DFT results

| Crystal | Symmetry | System | Functional | Remark | Result | expt. |
|---|---|---|---|---|---|---|
| CdCu2S2Te2Ti | #42 | at a pressure of 2 GPa | evGW0@r²SCAN | - | calculated direct gap E_g,dir 1.168 eV | - |
| Sn7Si3 | R3m | - | r2SCAN meta-GGA | - | G_H 31.63 GPa; Young's modulus E in the Hill approximation 78.99 GPa; C11 97.64 GPa; C12 32.40 GPa; C13 25.40 GPa; C33 109.9 GPa | - |
| Y2BiO2 | I4/mmm | +4.5% uniaxial strain along [100], other dimensions held | mBEEF | - | DOS within ~0.2 eV of E_F 0.123 states/eV per atom; axial stress under uniaxial loading (tensile positive) 5.457 GPa | - |
| AuNi | #129 | at a pressure of 8 GPa | EAM (force field) | - | lowest optical phonon frequency at Γ (imaginary shown as negative) 87.24 1/cm | - |
| AgAs2Bi2Hg | #6 | - | DFT (PBEsol) | - | lowest optical phonon frequency at Γ (imaginary shown as negative) 40.38 1/cm | - |
| HfNZr | #156 | - | PET-OMat-S (machine-learned potential) | - | formation energy per atom -1.27 eV atom⁻¹ | - |
| Mo2RuTi | #71 | - | PET-MAD-S 1.6 (machine-learned potential) | without LO-TO splitting | highest optical phonon frequency at Γ 255 1/cm | - |
| Cs2NaSbSe4 | #121 | - | HSE06 hybrid DFT | - | calculated energy band gap 2.71 eV | - |
| BeRu3Ti4 | #229 | - | DFT-LDA | doubtful: it includes the strain energy of another functional's geometry | formation energy per atom -0.58 eV atom⁻¹ | - |
| InNSr | #129 | - | MACE-MPA-0 (machine-learned potential) | - | lowest optical phonon frequency at Γ (imaginary shown as negative) 60.66 1/cm | - |
| CoSi | #71 | shear strain of +1.12% between the [010] and [001] directions | r2SCAN meta-GGA | without LO-TO splitting | highest optical phonon frequency at Γ 533 1/cm | unstrained CoSi (P213): highest zone-centre phonon = 420 cm⁻¹ (single crystal, infrared reflectivity) |
| AsB5N2P2 | #44 | - | DFT-LDA | - | cell volume per atom 9.2 A^3/atom | - |
| Ge3SiTa4Ti4 | #38 | +2.4% biaxial strain parallel to (100) | DFT (PBEsol) | - | lattice parameter a 5.265 angstrom; lattice parameter b 5.441 angstrom; unit cell dimension c 14.42 angstrom; density 9.338 g cm⁻³; average nearest-neighbor distance ⟨d_NN⟩ 2.646 angstrom; shortest Ge–neighbor distance in the first coordination shell 2.651 angstrom | - |
| As2BaHf | #166 | - | SevenNet-0 (machine-learned potential) | - | formation energy per atom -1.05 eV atom⁻¹ | - |
| MgLaNi2P2 | P-3m1 | -0.5% biaxial strain in the (11-20) plane | r2SCAN meta-GGA | - | strain component in the direction normal to (11-20) 0.354 % | - |
| Br3CsK2 | #164 | - | DFT-LDA | - | electron band mass 0.36 m_e | - |
| ordered Mg0.25Zn0.75Te | #156 | - | B3PW91 | - | calculated direct gap E_g,dir 2.486 eV | Mg0.25Zn0.75Te (alloy, F-43m): band gap = 2.4 eV (UV-vis-NIR transmittance) |
| Sr2InTaO6 | Fm-3m | on the lattice of Sr2FeTaO6 | DFT (PBEsol) | without LO-TO splitting | highest optical phonon frequency at Γ 981 1/cm | - |
| Ga2Na2O2SSe | #6 | -1% biaxial strain parallel to (001) | GW (G₀W₀@PBE) | - | calculated direct gap E_g,dir 4.080 eV | - |
| O4SiZr | #141 | +1.5% biaxial strain parallel to (110) | r²SCAN+D3(BJ) | - | static dielectric constant ε_0 12.8 | unstrained O4SiZr (tetragonal, I41/amd): static permittivity = 12 |
| HfMoS3Te | #156 | +1.6% equibiaxial strain in (0001), other strain components zero | r²SCAN+rVV10 | without LO-TO splitting | highest optical phonon frequency at Γ 383 1/cm | - |
| CsRbK2OI2 | I4mm | - | r²SCAN+D3(BJ) | - | cell volume per atom 37.7 A^3/atom | - |
| ScZrAu6 | P4/mmm | - | PET-OMat-S (machine-learned potential) | - | K_0 110 GPa | - |
| ScRhSe | F-43m | - | MACE-MPA-0 (machine-learned potential) | without LO-TO splitting | highest optical phonon frequency at Γ 178 1/cm | - |
| alpha-Sn | - | uniaxially strained by -3% along [110] | GFN1-xTB (tight binding) | - | cell volume per atom 34.1 A^3/atom | unstrained Sn (Fd-3m): volume = 34.19 Å³/atom (diffraction) |
| PoSe2 | C2/m | - | r²SCAN+rVV10 | - | cell volume per atom 29.2 A^3/atom | - |
| As3Ca4Cu4Sb | #107 | - | PET-OMat-S (machine-learned potential) | - | lowest optical phonon frequency at Γ (imaginary shown as negative) 60.85 1/cm | - |
| CdMgO7Zn5 | #8 | - | DFT (PBEsol) | - | formation energy per atom -1.56 eV atom⁻¹ | - |
| AsB2NbTa2 | #38 | - | PET-OMAD-S (machine-learned potential) | doubtful: the cell is unstable against strain in DFT | G_H 74.19 GPa; Young's modulus E in the Hill approximation 198.1 GPa; Poisson's ratio (Voigt–Reuss–Hill average) 0.335; speed of sound (longitudinal, polycrystalline) 5.250 km s⁻¹; transverse sound velocity v_t of the polycrystalline aggregate 2.618 km s⁻¹; Debye characteristic temperature from elastic data 362.0 K | - |
| Si4GeSn3 | R3m | -1% biaxial strain in the (0001) plane | PET-OMAD-S (machine-learned potential) | - | lowest optical phonon frequency at Γ (imaginary shown as negative) 19.90 1/cm | - |
| AuIn8Ni3 | #221 | - | vdW-DF-cx | - | calculated energy band gap 0.00 eV | - |
| Al2CoGa | #63 | - | HISS | - | cell volume per atom 13.6 A^3/atom | - |